Computed values

## Ni3Cu (#139), +1.5% [110] uniaxial strain
SevenNet-l3i5 (machine-learned potential) results
strain energy: 1.505 meV per atom
uniaxial stress (tension positive): 2.841 GPa

## C54 titanium disilicide (#70), pressure: 3 GPa
PBEsol results
remark: without LO-TO splitting
highest-frequency Γ mode without LO–TO splitting: 454 1/cm

## Pb5S3Te2 (I4/mmm), +1.5% biaxial strain in the (110) plane, other dimensions held
rev-vdW-DF2 results
strain energy: 5.081 meV per atom
average in-plane stress (tensile positive): 1.665 GPa

## Ga3P2Sb (#156), same cell size and shape as In3P2Sb
PBEsol results
elastic modulus C44: 27.07 GPa
Voigt-Reuss-Hill Poisson ratio ν_VRH: 0.024
polycrystalline longitudinal elastic wave velocity v_l: 3.801 km/s
transverse wave speed c_T in a polycrystalline solid: 2.655 km/s
Debye temperature Θ_D from the average sound velocity: 281.7 K

## 2H-WSe2 (P63/mmc), -3.6% uniaxial strain along [0001]
GFN1-xTB (tight binding) results
volume: 18 A^3/atom
observed: unstrained WSe2 (P63/mmc): volume 20.15 Å³/atom (diffraction)

## ZrFe4Al8 (I4/mmm), spins alternating (110) planes
PBEsol results
volume: 14 A^3/atom

## Pb2RuTaO6 (#123)
SCAN results
magnetization M: 0.1 μB/atom

## MnCoNiGe (#216), same cell size and shape as MnRhNiGe
PBEsol results
average nearest-neighbor distance ⟨d_NN⟩: 2.551 Å
mean Co-site bond distance (CN = 8): 2.551 Å